PBE+D3(BJ) run on MgSnBi2 in R3m, rhombohedral finished: DOS within ~0.4 eV of E_F = 0.239 states/eV per atom
rev-vdW-DF2 run on PdNb2S3Se3 in Cm finished: volume = 20.5 Å3/atom
PBEsol run on MnCoPdNi in Pmm2, (110) surface, 4.2 Å film finished: γ_surf = 1.96 J/m²
HSE06@PBE run on tetradymite-type Bi2Se2Te, 2D sheet, 3 layers thick finished: calculated smallest direct gap = 1.246 eV; vs measured: bulk Bi2Se2Te (alloy, R-3m): band gap 0.25 eV (ARPES at 10-80 K)
PBEsol run on KLaTi2O6 in I-42m, (100) surface, 5.5 Å film finished: γ_surf = 0.83 J/m²
LDA run on YVO4 in I4_1/amd, tetragonal finished: calculated energy gap = 2.71 eV; vs measured: band gap 3.5 eV (host of activated phosphor)
r2SCAN+D3(BJ) run on Li3Bi in P6_3/mmc, hexagonal (remark: doubtful: it includes the strain energy of another functional's geometry) finished: ΔE_f = -0.63 eV atom⁻¹; vs measured: Li3Bi (Fm-3m): formation enthalpy -55.5 kcal/mol, or -0.602 eV/atom (298 K)
PBE run on ferroelectric LiNbO3 in R3c, (11-20) surface, 5.2 Å film finished: average distance from each atom to its closest neighbor = 1.879 Å, slab thickness between the outermost nuclei = 4.434 Å, minimum nearest-neighbour distance = 1.775 Å
PBE0 run on Sb4S4BrI3 in Pm, monoclinic, neutral S monovacancy (site 1 of 4), simulation box of 24 atoms finished: calculated largest gap near E_F = 2.763 eV, calculated energy of the lowest unoccupied state relative to the highest occupied state = 2.763 eV
PBE0@PBE run on M'-YTaO4 in P2/c, monoclinic, La incorporated on the Y sublattice, substituted fraction x = 1/4 finished: calculated largest gap near E_F = 6.611 eV, calculated energy of the lowest unoccupied state relative to the highest occupied state = 6.611 eV; vs measured: undoped YTaO4 (P2/c): band gap 5.1 eV (powder, absorption edge and luminescence excitation)
HSE06@PBE run on cubic K3Sb(1 1 0) in Fm-3m, cubic, 11.9 Å thick film finished: E_vac − E_VBM = 2.94 eV; vs measured: K3Sb (phase not stated): ionisation energy 2.6 eV (film, photoelectric threshold energy, photoemission threshold)
LDA run on hexagonal diamond Sn(0001), film thickness: 3.9 Å, termination: H (remark: doubtful: it includes the strain energy of another functional's geometry) finished: excess energy per unit surface area vs. the bulk and free H2 molecules = 0.291 J/m²
LDA run on NiAs-type CrTe in P63/mmc, (10-10) surface, 3.5 Å film (remark: doubtful: it includes the strain energy of another functional's geometry) finished: γ_surf = 0.72 J/m²
PBE run on Ni2Cu5(1 0 0) in C2/m, monoclinic, 8.2 Å thick film (remark: doubtful: it includes the strain energy of another functional's geometry) finished: γ_surf = 1.67 J/m²
PBE run on Cd3Mg2ZnS4Se2 in P3m1 finished: m_e* = 0.15 mₑ
HSE06@PBE run on Ta2O5(0 1 0) in Cmmm, orthorhombic, 6.6 Å thick film finished: E_vac − E_VBM = 6.85 eV
HSE03 run on Ba4Zn3CdO4Se4 in Pm, monoclinic (remark: doubtful: it includes the strain energy of another functional's geometry) finished: mixing enthalpy with respect to Pm BaZnOSe and Pm BaCdOSe = 2.587 meV per atom
PET-OMAD-S (machine-learned potential) run on Tl2PdCl4 in P4/mmm, tetragonal, Zn incorporated on the Tl sublattice, substituted fraction x = 1/8 finished: ΔE_sub = 0.68 eV
HSE06 run on hexagonal-diamond Ge(10-10), film thickness: 10.4 Å, termination: H finished: E_vac − E_VBM = 4.68 eV
PBE run on MgHg2S2Se(11-20) in P3m1, trigonal, 4.3 Å thick film finished: γ_surf = 0.12 J/m²
LDA run on GeBi2I2 in R-3m, rhombohedral finished: ΔE_f = -0.32 eV atom⁻¹
PBEsol+D3(BJ) run on BiTeI in P3m1, trigonal, 2D sheet, number of layers: 1 (remark: doubtful) finished: EA = 4.24 eV
PBEsol run on AlInGaPSb2(1 1 0) in C222_1, orthorhombic, 17.2 Å thick film finished: EA = 3.73 eV
PBE+D3(BJ) run on WMoS3Se in P3m1, trigonal, neutral Se monovacancy, simulation box of 24 atoms finished: average nearest-neighbor outward relaxation at the defect site = -0.064 Å, largest displacement of a host atom = 0.081 Å
PBE run on CoNi2Si3Ge3 in Imm2, orthorhombic finished: density = 6.150 g/cm³, average distance from each atom to its closest neighbor = 2.396 Å, lattice parameter a = 3.943 Å, b-axis length = 11.79 Å, c = 5.556 Å, mean interatomic distance between silicon and its 4 nearest neighbouring atoms = 2.409 Å
PBE run on β′-CuZn(1 1 0), 14.7 Å thick film finished: γ_surf = 1.11 J/m²
rigid-ion Morse (force field) run on Al4SiO8 in C2/m, monoclinic finished: frequency of the lowest Γ-point optical mode (negative values denote imaginary frequencies) = -90.48 cm^-1
HSE06 run on Zn2SnGeO6 in R3, N substituting for O (4-fold site), 1 in 24 finished: calculated largest gap near E_F = 2.628 eV, calculated energy of the lowest unoccupied state relative to the highest occupied state = 2.628 eV, net spin magnetic moment per cell = 1 μ_B, largest single-site spin moment (m_max) = 0.636 μ_B
PET-OMat-S (machine-learned potential) run on V2CO in R-3m, rhombohedral finished: volume = 10.0 Å3/atom
HSE06@PBE run on InGaAlP3 in P3m1, (11-20) surface, 4.0 Å film finished: EA = 3.44 eV
PBE run on HfZr2N3 in I4/mmm, tetragonal finished: DOS within ~0.4 eV of E_F = 0.314 states/eV per atom
HSE06 run on alpha-V2O5, Sn incorporated on the vanadium sublattice, 12.5% Sn doping finished: calculated energy of the lowest unoccupied state relative to the highest occupied state = 2.890 eV, net spin magnetic moment per cell = 1 μ_B, largest single-site spin moment (m_max) = 0.761 μ_B